Simulation summary

## TiTaN2 (space group P31m, no. 157)
DFT (PBEsol) results
D_calc: 9.914 g/cm3
average nearest-neighbour interatomic distance: 2.041 angstrom
lattice parameter along the a axis: 5.113 angstrom
cell parameter along the c axis: 5.700 angstrom
mean distance between the Ti site and its first-shell neighbors: 2.087 angstrom

## NaCs2AsCl6 (space group Fm-3m, no. 225)
r2SCAN meta-GGA results
D_calc: 3.300 g/cm3
average nearest-neighbour interatomic distance: 2.770 angstrom
lattice parameter along the a axis: 10.51 angstrom
average nearest-neighbor distance at the 6-coordinate As site: 2.501 angstrom

## IrHf (space group P4/mmm, no. 123)
r2SCAN meta-GGA results
D_calc: 17.83 g/cm3
average nearest-neighbour interatomic distance: 2.838 angstrom
lattice parameter along the a axis: 3.083 angstrom
cell parameter along the c axis: 3.633 angstrom
average nearest-neighbor distance at the 12-coordinate Hf site: 2.919 angstrom

## Ba3OTe2 (space group P-3m1, no. 164)
HSE06 hybrid DFT results
D_calc: 5.457 g/cm3
average nearest-neighbour interatomic distance: 3.202 angstrom
lattice parameter along the a axis: 4.551 angstrom
cell parameter along the c axis: 11.59 angstrom
average nearest-neighbor distance at the 6-coordinate Te site: 3.422 angstrom

## ordered Ge0.5Si0.5O2 (space group P222_1, no. 17)
HSE06 hybrid DFT results
D_calc: 2.877 g/cm3
average nearest-neighbour interatomic distance: 1.655 angstrom
lattice parameter along the a axis: 5.045 angstrom
unit cell dimension b: 7.528 angstrom
cell parameter along the c axis: 5.006 angstrom
average nearest-neighbor distance at the 4-coordinate Ge site: 1.728 angstrom

## LiYAl4 (space group P-3m1)
r2SCAN meta-GGA results
D_calc: 2.930 g/cm3
average nearest-neighbour interatomic distance: 2.839 angstrom
lattice parameter along the a axis: 5.510 angstrom
cell parameter along the c axis: 8.784 angstrom
average nearest-neighbor distance at the 16-coordinate Li site: 3.222 angstrom

## Pt3TaSc2 (space group Immm, no. 71)
r2SCAN meta-GGA results
D_calc: 13.03 g/cm3
average nearest-neighbour interatomic distance: 2.705 angstrom
lattice parameter along the a axis: 3.402 angstrom
unit cell dimension b: 4.311 angstrom
cell parameter along the c axis: 14.88 angstrom
average nearest-neighbor distance at the 8-coordinate Ta site: 2.697 angstrom

## LaGdON (space group P2/m, no. 10)
DFT (PBEsol) results
D_calc: 8.576 g/cm3
average nearest-neighbour interatomic distance: 2.466 angstrom
lattice parameter along the a axis: 6.093 angstrom
unit cell dimension b: 3.537 angstrom
cell parameter along the c axis: 6.195 angstrom
angle β between the conventional lattice vectors a and c: 108.9 °

## CaAlGa3 (space group I-4m2)
r2SCAN meta-GGA results
D_calc: 4.632 g/cm3
average nearest-neighbour interatomic distance: 2.675 angstrom
lattice parameter along the a axis: 4.283 angstrom
cell parameter along the c axis: 10.80 angstrom
average nearest-neighbor distance at the 8-coordinate Al site: 2.814 angstrom

## Y5N4 (space group R-3m, no. 166)
r²SCAN+D3(BJ) results
D_calc: 5.577 g/cm3
average nearest-neighbour interatomic distance: 2.375 angstrom
lattice parameter along the a axis: 3.471 angstrom
cell parameter along the c axis: 42.84 angstrom
mean distance between the Y site and its first-shell neighbors: 2.433 angstrom

## CuYOTe (space group P4/nmm, no. 129)
DFT (PBEsol) results
D_calc: 6.827 g/cm3
average nearest-neighbour interatomic distance: 2.436 angstrom
lattice parameter along the a axis: 3.946 angstrom
cell parameter along the c axis: 9.247 angstrom
average nearest-neighbor distance at the 4-coordinate Te site: 2.628 angstrom

## indium(III) antimonide-I, -1.2% strain applied along the [001] axis
r2SCAN meta-GGA results
D_calc: 5.593 g/cm3
average nearest-neighbour interatomic distance: 2.836 angstrom
minimum distance from In to its nearest neighbors: 2.836 angstrom
first-shell In bond distance (max.): 2.836 angstrom
average transverse strain: 0.460 %
measured: unstrained InSb (F-43m): density = 5.775 g/cm³ (298 K)

## AlNi8La2Si (space group Immm, no. 71)
r2SCAN meta-GGA results
D_calc: 7.723 g/cm3
average nearest-neighbour interatomic distance: 2.475 angstrom
lattice parameter along the a axis: 5.190 angstrom
unit cell dimension b: 7.991 angstrom
cell parameter along the c axis: 8.321 angstrom
average nearest-neighbor distance at the 8-coordinate Al site: 2.460 angstrom

## Rh5Cu (space group P4/mmm)
r2SCAN meta-GGA results
D_calc: 11.94 g/cm3
average nearest-neighbour interatomic distance: 2.642 angstrom
lattice parameter along the a axis: 2.691 angstrom
cell parameter along the c axis: 11.11 angstrom
average nearest-neighbor distance at the 12-coordinate Rh site: 2.672 angstrom

## PtIrW2 (space group P4/mmm, no. 123)
r2SCAN meta-GGA results
D_calc: 20.83 g/cm3
average nearest-neighbour interatomic distance: 2.732 angstrom
lattice parameter along the a axis: 3.864 angstrom
cell parameter along the c axis: 4.032 angstrom
average nearest-neighbor distance at the 12-coordinate Ir site: 2.772 angstrom

## ScLiCs2Cl6 (space group P-3m1, no. 164)
r2SCAN meta-GGA results
D_calc: 3.077 g/cm3
average nearest-neighbour interatomic distance: 2.730 angstrom
lattice parameter along the a axis: 7.313 angstrom
cell parameter along the c axis: 6.180 angstrom
average nearest-neighbor distance at the 6-coordinate Sc site: 2.489 angstrom

## RbAg5 (space group P6/mmm)
r2SCAN meta-GGA results
D_calc: 7.684 g/cm3
average nearest-neighbour interatomic distance: 2.921 angstrom
lattice parameter along the a axis: 5.869 angstrom
cell parameter along the c axis: 4.527 angstrom
mean distance between the Ag site and its first-shell neighbors: 2.863 angstrom

## ordered NiTe0.25S0.75 (space group Pm, no. 6)
r²SCAN+rVV10 results
D_calc: 5.579 g/cm3
average nearest-neighbour interatomic distance: 2.200 angstrom
lattice parameter along the a axis: 6.260 angstrom
unit cell dimension b: 3.628 angstrom
cell parameter along the c axis: 6.381 angstrom
angle β between the conventional lattice vectors a and c: 109.6 °

## Au2LaSi2 (space group I4/mmm, no. 139)
DFT (PBEsol) results
D_calc: 10.27 g/cm3
average nearest-neighbour interatomic distance: 2.622 angstrom
lattice parameter along the a axis: 4.320 angstrom
cell parameter along the c axis: 10.20 angstrom
average nearest-neighbor distance at the 16-coordinate La site: 3.309 angstrom
measured: a = 4.337, c = 10.18 Å (diffraction)

## Bi2Mn2Eu (space group P-3m1, no. 164)
DFT (PBEsol) results
remark: not the ground state
D_calc: 8.335 g/cm3
average nearest-neighbour interatomic distance: 2.881 angstrom
lattice parameter along the a axis: 4.516 angstrom
cell parameter along the c axis: 7.667 angstrom
average nearest-neighbor distance at the 4-coordinate Bi site: 2.789 angstrom

## ZnPb4SSe4 (space group R3m, no. 160)
r2SCAN meta-GGA results
D_calc: 6.070 g/cm3
average nearest-neighbour interatomic distance: 2.717 angstrom
lattice parameter along the a axis: 4.105 angstrom
cell parameter along the c axis: 69.86 angstrom
average nearest-neighbor distance at the 4-coordinate Pb site: 2.982 angstrom

## SnZn2SiO6 (space group R3, no. 146)
HSE06 hybrid DFT results
D_calc: 6.105 g/cm3
average nearest-neighbour interatomic distance: 1.867 angstrom
lattice parameter along the a axis: 5.055 angstrom
cell parameter along the c axis: 13.78 angstrom
average nearest-neighbor distance at the 6-coordinate Si site: 1.811 angstrom

## CdZnS2 (space group Pmc21)
r2SCAN meta-GGA results
D_calc: 4.499 g/cm3
average nearest-neighbour interatomic distance: 2.387 angstrom
lattice parameter along the a axis: 3.951 angstrom
unit cell dimension b: 6.936 angstrom
cell parameter along the c axis: 6.516 angstrom
average nearest-neighbor distance at the 4-coordinate S site: 2.442 angstrom

## GaSc3P4 (space group Pm, no. 6)
r2SCAN meta-GGA results
D_calc: 3.050 g/cm3
average nearest-neighbour interatomic distance: 2.476 angstrom
lattice parameter along the a axis: 5.406 angstrom
unit cell dimension b: 4.268 angstrom
cell parameter along the c axis: 7.752 angstrom
angle β between the conventional lattice vectors a and c: 90.17 °